First-principles data

IrCuAl (F-43m) / PET-OMAD-S (machine-learned potential) / lowest optical phonon frequency at Γ (imaginary shown as negative): 190.4 1/cm
Ta2RuCu (I4/mmm) / GGA-PBEsol (remark: without LO-TO splitting) / highest phonon wavenumber at q = 0 (without LO–TO splitting): 223 1/cm
beta-sodium azide, at 1.5 GPa / HSE06@PBE / calculated minimum direct band gap: 5.718 eV
ScGaN2 (P3m1) / GGA-PBEsol / crystallographic density D_x: 4.633 g/cm³ / nearest-neighbor distance averaged over all atoms: 1.984 Å / cell parameter a: 3.359 Å / c-axis lattice parameter: 5.235 Å / average nearest-neighbor distance at the 4-coordinate Ga site: 1.996 Å
AlB2-type tantalum diboride (P6/mmm) / RPBE / electronic DOS in a window of about ±0.2 eV centered on the Fermi energy: 0.328 states/eV per atom / average band velocity magnitude at E_F: 8.811 10⁵ m/s
dolomite CaMgC2O6 / PBE+D3 / calculated energy band gap: 5.12 eV
SnSi3 (P3m1) / GGA-PBEsol / lowest optical phonon frequency at Γ (imaginary shown as negative): 45.07 1/cm
In (I4/mmm), at 1 GPa / WC / electronic DOS in a window of about ±0.2 eV centered on the Fermi energy: 0.444 states/eV per atom / average band velocity magnitude at E_F: 15.31 10⁵ m/s / ħω_p (directional average): 10.79 eV / ħω_p,ab: 10.96 eV / c-axis Drude plasma frequency: 10.44 eV / direction-averaged ρλ: 6.937 10⁻¹⁶ Ω m² [experiment: In (I4/mmm) at ambient pressure: plasma energy = 10.9 eV (unrestricted Drude plus two-Lorentz fit)]
zincblende aluminium phosphide (F-43m), +2% uniaxial strain along [001], other dimensions held / GFN1-xTB (tight binding) / strain energy per atom: 2.653 meV atom⁻¹ / σ_uniaxial (tensile > 0): 1.941 GPa
Pt2Ga3 (P-3m1), -0.75% biaxial strain in the (0001) plane / PET-MAD-S 1.6 (machine-learned potential) / volume: 16.3 A^3/atom [experiment: unstrained Pt2Ga3 (P-3m1): volume = 15.95 Å³/atom (diffraction)]
disodium oxide (Na2O) (Fm-3m) / GGA-PBEsol / VRH Poisson's ratio: 0.231 / polycrystalline P-wave velocity: 6.134 km s⁻¹ / S-wave velocity of the polycrystalline material: 3.626 km s⁻¹ / θ_D from elastic constants: 494.3 K
LiRuIn2 (Fm-3m) / GGA-PBEsol / volume: 16.6 A^3/atom [experiment: volume = 16.69 Å³/atom (diffraction)]
gamma-molybdenum monocarbide, at 5 GPa / r2SCAN meta-GGA / phonon-limited basal-plane resistivity at 300 K: 7.370 μΩ·cm / ρ_ph(300 K) along c: 9.437 μΩ·cm / electron-phonon coupling constant λ: 0.178 / mean free path l_e of conduction electrons at 300 K: 23.78 nm [experiment: MoC (hexagonal) at ambient pressure: resistivity = 50 μΩ cm; MoC (phase not stated) at ambient pressure: electron–phonon coupling constant = 0.67]
cubic cerium dioxide, -1.5% biaxial strain in the (001) plane / MS2 (remark: doubtful) / CBM effective mass: 3.06 m0
Li3As (P63/mmc), +3% uniaxial strain along [0001] / GW (G₀W₀@PBE) / calculated energy band gap: 1.28 eV
hexagonal cadmium telluride, at 3 GPa / GGA-PBEsol / volume: 32.2 A^3/atom [experiment: CdTe (F-43m) at ambient pressure: volume = 34.01 Å³/atom (diffraction)]
GaB2P3 (I-4m2) / PET-MAD-S 1.6 (machine-learned potential) / bulk modulus B_0: 135 GPa
3C-SiC (F-43m), +2% biaxial strain in the (110) plane / MEAM (force field) / strain energy per atom: 11.46 meV atom⁻¹ / mean in-plane normal stress in the tension-positive convention: 8.728 GPa
CdHg3Te4 (P-43m) / GGA-PBEsol / S-wave velocity of the polycrystalline material: 1.371 km s⁻¹ / θ_D from elastic constants: 140.9 K
rocksalt titanium monocarbide / GGA-PBEsol / electronic DOS in a window of about ±0.2 eV centered on the Fermi energy: 0.151 states/eV per atom / average band velocity magnitude at E_F: 5.609 10⁵ m/s / G_VRH: 190.2 GPa / E_VRH: 461.0 GPa / elastic stiffness c11: 556.3 GPa / elastic stiffness c12: 121.8 GPa [experiment: shear modulus = 186 GPa (single crystal, 298 K), Young's modulus = 470 GPa (fcc), C11 = 513 GPa (single crystal, 298 K), C12 = 110 GPa (single crystal)]
ScInN2 (P4/mmm) / PET-OMAD-S (machine-learned potential) / volume: 11.9 A^3/atom
zincblende zinc sulphide, at 3 GPa / HSE06@PBE / calculated minimum direct band gap: 3.584 eV [experiment: ZnS (β, F-43m) at ambient pressure: band gap = 3.6 eV (0 K)]
BaAlSiH (P3m1) / GGA-PBEsol / G_VRH: 41.23 GPa / E_VRH: 98.43 GPa / elastic stiffness c11: 136.0 GPa / elastic stiffness c12: 33.41 GPa / elastic stiffness c13: 27.52 GPa / elastic stiffness c33: 64.64 GPa
CdCl2-type CdBr2 (R-3m), +1.5% uniaxial strain along [11-20] / PET-OMat-S+D3(BJ) (machine-learned potential) / strain energy per atom: 0.750 meV atom⁻¹ / σ_uniaxial (tensile > 0): 0.533 GPa